Simulation summary

Formula  Symmetry  Case  Theory  Remark  Result  experiment
TaVSe₅  I4mm  -  rev-vdW-DF2  -  density of electronic states g(E) within roughly 0.2 eV on either side of the Fermi level 0.693 states/eV per atom  -
YScIn₂N₄  Cm  -  PBE  -  computed bandgap 1.05 eV  -
W3MoS7Se  P3m1  -1.5% uniaxial strain along [1-100]  PBE+D3(BJ)  -  cell parameter a 3.134 Å; unit-cell edge length c 24.45 Å; ρ_calc 7.522 g/cc; average nearest-neighbor distance 2.405 Å; smallest first-neighbour distance of sulfur 2.383 Å; largest S–ligand distance in the first coordination shell 2.411 Å  -
NbSn₂S₃Se₃  P3m1  -4.5% (0001) biaxial strain  PBE+D3(BJ)  -  D(EF) 0.257 states/eV per atom; ΔE vs. the undeformed cell 48.65 meV atom⁻¹; mean in-plane normal stress in the tension-positive convention -8.142 GPa  -
Ta3W2C5  R-3m  at 6 GPa  WC  doubtful  density of electronic states g(E) within roughly 0.2 eV on either side of the Fermi level 0.326 states/eV per atom  -
L12 PdCu3  Pm-3m  -  EAM (force field)  -  bulk modulus B 123 GPa  -
indium orthotantalate  I4₁/amd  -  PBEsol  -  average volume per atom 12.2 Å³ per atom  InTaO4 (P2/c): volume = 11.98 Å³/atom (diffraction)
Ga₄PNSb₂  I4̄  -  PET-OMat-S (machine-learned potential)  -  bulk modulus B 70 GPa  -
Ag₃ClBr₂  P6̄m2  -  PBEsol  -  average nearest-neighbor distance 2.793 Å; cell parameter a 3.989 Å; unit-cell edge length c 9.725 Å; average Ag-site bond length (6 nearest neighbors) 2.818 Å  -
OsRuAs4  P2/m  +1.5% uniaxial strain along [001], other dimensions held  PET-MAD-S 1.6 (machine-learned potential)  -  lowest optical phonon frequency at Γ (imaginary shown as negative) 131.8 1/cm  -
RbKCu₂  Fm3̄m  at a pressure of 2 GPa  AM05  -  density of electronic states g(E) within roughly 0.2 eV on either side of the Fermi level 0.119 states/eV per atom  -
Mg₇S₅Se₂  I4̄m2  -  SevenNet-l3i5+D3(BJ) (machine-learned potential)  -  average volume per atom 23.3 Å³ per atom  -